Simulation summary

(111)-oriented Sc₆Sn₂N surface (Fm3̄m), 15.4 Å film
functional: HSE12
theoretical energy gap: 0.00 eV

(100)-oriented BaInP surface (Pnma), 7.6 Å film
functional: HSE06
theoretical energy gap: 0.00 eV

CaO2 (C2/c), (010) surface, 5.3 Å film
functional: HISS
theoretical energy gap: 3.36 eV

YNiGe₃ (Cmmm)
functional: HISS
theoretical energy gap: 0.00 eV
measured: band gap 0 eV (a metal, no gap)

InAuZrTe₃, (010) surface slab, about 8 Å thick (on the ordered crystal's own axes), with Hg for the outermost In
functional: HSE12s
theoretical energy gap: 0.00 eV

KScSe₂ (R3̄m)
functional: HISS
theoretical energy gap: 2.76 eV

Al₃GaGe₂O₁₀ (Pnn2)
functional: OFR2
theoretical energy gap: 3.53 eV

Ag5Al, (10-10) film, about 9 Å thick ({11-20} on the underlying hexagonal axes), with Au for the outermost Ag
functional: HSE03
theoretical energy gap: 0.00 eV

cadmium germanium nitride, (010) surface slab, about 14 Å thick (on the ordered crystal's own axes), with Mg for the outermost Cd
functional: HSE06
theoretical energy gap: 2.32 eV

Rb₂SnBr₂Cl₄ (I4/mmm)
functional: AM05
theoretical energy gap: 1.96 eV

VTeI (P2₁/m), atomically thin sheet, 2 layers
functional: PBEsol+DMFT
theoretical energy gap: 0.00 eV

Mg5TiIr6 (Immm), (001) surface, 6.5 Å film
functional: HSE06
theoretical energy gap: 0.00 eV

(101)-oriented TiV₅Mn₄ surface (P4/mmm), 11.2 Å film
functional: HSE06
theoretical energy gap: 0.00 eV

(010)-oriented Sc₂RuGeSi surface (C2/m), 8.1 Å film
functional: HISS
theoretical energy gap: 0.00 eV

Ni₂CuAl (Pmmm)
functional: HSE06
theoretical energy gap: 0.00 eV

NbSnTe₂SSe (Pm)
functional: HSE06+D3(BJ)
theoretical energy gap: 0.00 eV

V4Cr2Mn3 (P-3m1)
functional: HSEsol
theoretical energy gap: 0.00 eV

(100)-oriented Cd₂OSe surface (Cmc2₁), 5.6 Å film
functional: PBEsol
theoretical energy gap: 0.85 eV

Gd2B3C2 (Cmmm), (010) surface, 6.8 Å film
functional: r²SCAN+SOC
theoretical energy gap: 0.00 eV

(101̄0)-oriented silver aluminum diselenide surface (R3̄m), 6.4 Å film
functional: HSE06
theoretical energy gap: 0.75 eV
measured: bulk AgAlSe2 (I-42d): band gap 2.5 eV

ZnInPSe (R3m)
functional: evGW0@r²SCAN
theoretical energy gap: 1.93 eV

KIO2F2 (Pca21), (100) surface, 4.1 Å film
functional: HSE06
theoretical energy gap: 5.83 eV

(100)-oriented Ta₃Mo surface (C2/m), 4.6 Å film
functional: HSE06
theoretical energy gap: 0.00 eV

CoNiMn2 (P4/mmm)
functional: rMS-RPBEl
theoretical energy gap: 0.00 eV

V₉Mo₂ (C2/m)
functional: HISS
theoretical energy gap: 0.00 eV

In2SiS5 (P1)
functional: HSE06
theoretical energy gap: 2.94 eV

Mo₃WSe₄S₄ (Cm)
functional: evGW0@r²SCAN
theoretical energy gap: 1.34 eV

La4RuIr (Cmmm), (100) surface, 9.4 Å film
functional: r²SCAN+SOC
theoretical energy gap: 0.00 eV

(112̄0)-oriented RbLaSe₂ surface (R3̄m), 17.6 Å film
functional: HSEsol
theoretical energy gap: 2.70 eV

(100)-oriented AgZn₂GaS₄ surface (I4̄2m), 8.2 Å film
functional: HISS
theoretical energy gap: 2.96 eV

(110)-oriented Zr₂AuAg surface (P4/mmm), 8.6 Å film
functional: HSE06
theoretical energy gap: 0.00 eV

(110)-oriented Ba₂Sn₃O₈ surface (C2/m), 5.7 Å film
functional: LDA
theoretical energy gap: 2.02 eV